Computed values

At the PET-OMat-S (machine-learned potential) level, ordered Ge1.5Si1.5N4 (P-6, No. 174) (-3% isotropic strain within the (0001) plane) shows a cell volume per atom of 11.1 A^3/atom. At the DFT (PBEsol) level, MnCoNi6 (Pmm2, No. 25) shows a cell volume per atom of 10.6 A^3/atom. According to DFT (PBE), In2AlN3 (Cmc2_1, No. 36) (+3% isotropic strain within the (001) plane) has a cell volume per atom of 14.5 A^3/atom. According to DFT (PBEsol), rocksalt sodium bromide has a cell volume per atom of 26.0 A^3/atom. Experimentally, it has a volume of 26.65 Å³/atom (305 K, diffraction). At the DFT (PBEsol) level, RuCoNiSi6 (P3m1, No. 156) (+1% isotropic strain within the (10-10) plane) shows a cell volume per atom of 13.5 A^3/atom. According to DFT-LDA, TlI-type stannous sulfide (uniaxial [001] strain of -2.4%) has a cell volume per atom of 22.5 A^3/atom. Measurements on unstrained SnS (Pnma) find a volume of 24.31 Å³/atom (diffraction). According to vdW-DF-cx, copper monoxide (CuO) (P4_2/mmc, No. 131) (-1.5% isotropic strain within the (001) plane) has a cell volume per atom of 10.7 A^3/atom. Experimentally, unstrained CuO (C2/c) has a volume of 10.13 Å³/atom (diffraction). At the MACE-MPA-0 (machine-learned potential) level, Ge2S3Te (Ima2) shows a cell volume per atom of 21.9 A^3/atom. At the MACE-MPA-0+D3(BJ) (machine-learned potential) level, ordered TlTa0.5Nb0.5O3 (P4/mmm, No. 123) (uniaxial [110] strain of +3%) shows a cell volume per atom of 13.7 A^3/atom. At the DFT-LDA level, Sr2MoVO6 (P4/mmm) shows a cell volume per atom of 11.4 A^3/atom. According to DFT (PBEsol), orthorhombic indium(II) sulfide (Pnnm, No. 58) has a cell volume per atom of 23.1 A^3/atom. When it is measured, the volume is 23.29 Å³/atom (diffraction). At the non-SCC DFTB (tight binding) level, Si2C3 (R3m, No. 160) (at a pressure of 6 GPa) shows a cell volume per atom of 10.2 A^3/atom. At the PET-OMAD-S (machine-learned potential) level, ordered Sn0.0625Ge0.0625Si0.875 (P-42m, No. 111) shows a cell volume per atom of 20.9 A^3/atom. At the MACE-MPA-0 (machine-learned potential) level, PdAuAg6 (P4/mmm) (-0.8% biaxial strain in the (001) plane) shows a cell volume per atom of 17.5 A^3/atom. At the r2SCAN meta-GGA level, ordered Ge0.5Sn2.5N4 (F-43m, No. 216) (uniaxial [001] strain of +3%) shows a cell volume per atom of 12.8 A^3/atom. According to DFT (PBE), Hf3N2 (R3m, No. 160) has a cell volume per atom of 14.0 A^3/atom.